Simulation summary

triclinic Ti7AcRb32O31F (P1, no. 1) was studied in r2SCANh, where its calculated band gap equals 3.56 eV. Within DFT-r2SCAN, orthorhombic TiAlRbO4 (Pna21, no. 33) is found to have a calculated band gap of 5.17 eV. monoclinic ZrHfSr2S6 (P21/c, no. 14) was studied in DFT-HSE06, where its calculated band gap equals 2.15 eV. orthorhombic Si2OTeF4 (Cmcm, no. 63) was studied in DFT-HSE06, where its calculated band gap equals 4.40 eV. graphite monofluoride (CF) was studied in r2SCAN+rVV10, where its calculated band gap equals 3.35 eV. When CF (fluorographene) is measured, the optical gap is 3.8 eV (298 K, sheets dispersed in acetone, band-to-band emission peak, photoluminescence). monoclinic TeSe2 (C2, no. 5) was studied in DFT-HSE06, where its calculated band gap equals 1.17 eV. Within DFT-r2SCAN, monoclinic Ag2CaO4 (C2/c, no. 15) is found to have a calculated band gap of 1.03 eV. KAsF6 (R-3) was studied in DFT-r2SCAN, where its calculated band gap equals 6.54 eV. Within G0W0 with spin-orbit coupling, PbGa8O12F4 (C2/m) is found to have a calculated band gap of 3.70 eV. C49 zirconium disilicide was studied in DFT-HSE06, where its calculated band gap equals 0.00 eV. In experiments on it, the band gap is 0 eV (metallic, no gap). tetragonal Sn2PbO6 (P42/mnm, no. 136) was studied in DFT-HSE06, where its calculated band gap equals 1.66 eV. tetragonal silicon ditelluride (SiTe2) (I-4, no. 82) was studied in DFT-HSE06, where its calculated band gap equals 2.09 eV. Hf2Ti5Al13 (P4/mmm) was studied in DFT-r2SCAN, where its calculated band gap equals 0.00 eV. Hf3Ta2W2B6C4 (P-6m2) was studied in DFT-r2SCAN, where its calculated band gap equals 0.00 eV. Li4CdIn4Se5S4 (P-1) was studied in r2SCAN+rVV10, where its calculated band gap equals 1.76 eV. Pd3PtSb4 (P2/m) was studied in DFT-r2SCAN, where its calculated band gap equals 0.00 eV. orthorhombic Ta4S9 (Pmma, no. 51) was studied in r2SCAN+rVV10, where its calculated band gap equals 0.00 eV. Within DFT-HSE06, Sr3GaN3 (P63/m) is found to have a calculated band gap of 1.43 eV. trigonal W7Sb4Se14 (P-3, no. 147) was studied in DFT-HSE06, where its calculated band gap equals 0.94 eV. Within r2SCAN+rVV10, trigonal Sn5Cu5Sc4NaK2 (P3m1, no. 156) is found to have a calculated band gap of 0.00 eV. Within DFT-HSE06, tetragonal nickel niobate (NiNb2O6) (P42/mnm, no. 136) is found to have a calculated band gap of 3.63 eV. In the lab, NiNb2O6 (columbite-type orthorhombic, Pbcn) shows a band gap of 2.2 eV. trigonal Al2MgSbAsSe4 (P3m1, no. 156) was studied in DFT-HSE06, where its calculated band gap equals 2.00 eV. orthorhombic lanthanum(III) chloride (LaCl3) (Cmcm, no. 63) was studied in DFT-HSE06, where its calculated band gap equals 4.99 eV. As measured, LaCl3 (P63/m) has a band gap of 7.0 eV. Within DD-RSH-CAM with spin-orbit coupling, hexagonal SnRb2Si3O9 (P63/m, no. 176) is found to have a calculated band gap of 8.55 eV.